When NbAu₂ (P6/mmm) (at 8 gigapascals) is calculated with optB86b-vdW, the near-Fermi-level density of states (DOS, window half-width ≈ 0.2 eV) is 0.309 states/eV per atom and the ⟨v_F⟩ is 6.314 10⁵ m/s. When SiSn (P-4m2) is calculated with r2SCAN meta-GGA, the near-Fermi-level density of states (DOS, window half-width ≈ 0.2 eV) is 0.031 states/eV per atom. We ran r2SCAN+rVV10 on CuAu₂In (P4/mmm) and found that its near-Fermi-level density of states (DOS, window half-width ≈ 0.2 eV) is 0.270 states/eV per atom and its ⟨v_F⟩ is 12.54 10⁵ m/s. We ran DFT (PBEsol) on Sn₃Ge₅ (P4̄m2) ((110) in-plane biaxial strain of +1.5%, no out-of-plane cell relaxation) and found that its near-Fermi-level density of states (DOS, window half-width ≈ 0.2 eV) is 0.080 states/eV per atom, its strain energy is 4.694 meV per atom and its half-trace of the in-plane stress tensor (compression negative) is 1.764 GPa. When PtNi (R3̄m) (fixed CuNi cell) is calculated with HISS, the near-Fermi-level density of states (DOS, window half-width ≈ 0.2 eV) is 0.191 states/eV per atom, the spin polarization near E_F is 21.82 % and the maximum local spin moment is 1.165 μB. In experiments on unstrained Ni0.5Pt0.5 (alloy, Fm-3m), the ordered moment is 0.28 μB (for Ni, magnetic diffuse neutron scattering). We ran vdW-DF2 on YRuAl (P6̄m2) and found that its near-Fermi-level density of states (DOS, window half-width ≈ 0.2 eV) is 0.724 states/eV per atom and its ⟨v_F⟩ is 4.300 10⁵ m/s. We ran r2SCAN meta-GGA on SrVO₂ (R3̄m) (fixed CaVO₂ cell) and found that its near-Fermi-level density of states (DOS, window half-width ≈ 0.2 eV) is 0.761 states/eV per atom, its ⟨v_F⟩ is 0.560 10⁵ m/s, its spin polarization near E_F is 92.34 % and its maximum local spin moment is 2.261 μB. When Mn₃Pt₂ (P4/mmm) (uniaxial [100] strain of +1%) is calculated with DFT (PBEsol) (remark: not the ground state; doubtful), the near-Fermi-level density of states (DOS, window half-width ≈ 0.2 eV) is 0.784 states/eV per atom, the spin polarization near E_F is 15.07 %, the maximum local spin moment is 3.739 μB, the strain energy is 0.661 meV per atom and the uniaxial normal stress (compression negative) is 1.629 GPa. When AgAl (Pmma) is calculated with HSEsol+SOC, the near-Fermi-level density of states (DOS, window half-width ≈ 0.2 eV) is 0.140 states/eV per atom. We ran rev-vdW-DF2 on Ta₄GeSn₃ (Cmmm) and found that its near-Fermi-level density of states (DOS, window half-width ≈ 0.2 eV) is 0.585 states/eV per atom. We ran DFT (PBEsol) on CuCrSe₂ (R3m) and found that its near-Fermi-level density of states (DOS, window half-width ≈ 0.2 eV) is 0.176 states/eV per atom, its ⟨v_F⟩ is 1.893 10⁵ m/s, its spin polarization near E_F is 83.85 % and its maximum local spin moment is 2.888 μB. When LaAuAl₃ (I4mm) is calculated with r2SCAN+rVV10, the near-Fermi-level density of states (DOS, window half-width ≈ 0.2 eV) is 0.236 states/eV per atom. We ran HISS+SOC on SrSi₂ (P6₃mc) (fixed BaSi₂ cell) and found that its near-Fermi-level density of states (DOS, window half-width ≈ 0.2 eV) is 0.092 states/eV per atom. When Mn₂AlGe (I4mm) (uniaxial [110] strain of -1%) is calculated with DFT (PBEsol) (remark: doubtful: the average over energy may be far from the value at the Fermi level itself, and can even change the other way), the near-Fermi-level density of states (DOS, window half-width ≈ 0.2 eV) is 0.625 states/eV per atom. When TaTi2S5Se (P3m1) is calculated with r2SCAN+D3(BJ), the near-Fermi-level density of states (DOS, window half-width ≈ 0.2 eV) is 0.381 states/eV per atom, the VRH shear modulus G is 27.80 GPa, the E_VRH is 69.87 GPa, the elastic stiffness c11 is 175.2 GPa, the elastic stiffness c12 is 56.60 GPa and the elastic stiffness c13 is 9.32 GPa. When La₃Te₂S (P3̄m1) (at 2 gigapascals) is calculated with HSE06 hybrid DFT, the near-Fermi-level density of states (DOS, window half-width ≈ 0.2 eV) is 0.511 states/eV per atom. We ran r2SCAN meta-GGA on ZrIr2Zn (P4/mmm) (+1.5% biaxial strain in the (110) plane) and found that its near-Fermi-level density of states (DOS, window half-width ≈ 0.2 eV) is 0.226 states/eV per atom, its ⟨v_F⟩ is 5.964 10⁵ m/s, its strain energy is 8.721 meV per atom and its half-trace of the in-plane stress tensor (compression negative) is 5.976 GPa. We ran TASK on Cu₂NiSiS₃Te (Cm) and found that its near-Fermi-level density of states (DOS, window half-width ≈ 0.2 eV) is 0.301 states/eV per atom, its spin polarization near E_F is -85.58 % and its maximum local spin moment is 1.207 μB. When Ti₂GaB₆ (R3̄m) is calculated with HSE06 hybrid DFT, the near-Fermi-level density of states (DOS, window half-width ≈ 0.2 eV) is 0.150 states/eV per atom, the VRH shear modulus G is 183.5 GPa, the E_VRH is 437.3 GPa, the elastic stiffness c11 is 570.3 GPa, the elastic stiffness c12 is 150.4 GPa and the elastic stiffness c13 is 80.04 GPa. When NiRh₂Zn₃ (P4/mmm) (fixed NiAu₂Zn₃ cell) is calculated with HSE06 hybrid DFT, the near-Fermi-level density of states (DOS, window half-width ≈ 0.2 eV) is 0.343 states/eV per atom. When V₄AuAlC₂ (P6̄m2) is calculated with WC, the near-Fermi-level density of states (DOS, window half-width ≈ 0.2 eV) is 0.493 states/eV per atom. When TiRu₂Pt₂Al₃ (P4mm) is calculated with DFT (PBEsol), the near-Fermi-level density of states (DOS, window half-width ≈ 0.2 eV) is 0.306 states/eV per atom, the VRH shear modulus G is 93.66 GPa, the E_VRH is 245.3 GPa, the elastic stiffness c11 is 303.2 GPa, the elastic stiffness c12 is 198.3 GPa and the elastic stiffness c13 is 134.9 GPa. When Li₂ZnAsS₄ (I4̄2m) is calculated with SG4 (remark: doubtful: the average over energy may be far from the value at the Fermi level itself, and can even change the other way), the near-Fermi-level density of states (DOS, window half-width ≈ 0.2 eV) is 0.375 states/eV per atom. When Mo₂Ru (I4/mmm) (fixed Ta₂Ru cell) is calculated with MS2, the near-Fermi-level density of states (DOS, window half-width ≈ 0.2 eV) is 1.235 states/eV per atom and the ⟨v_F⟩ is 3.995 10⁵ m/s.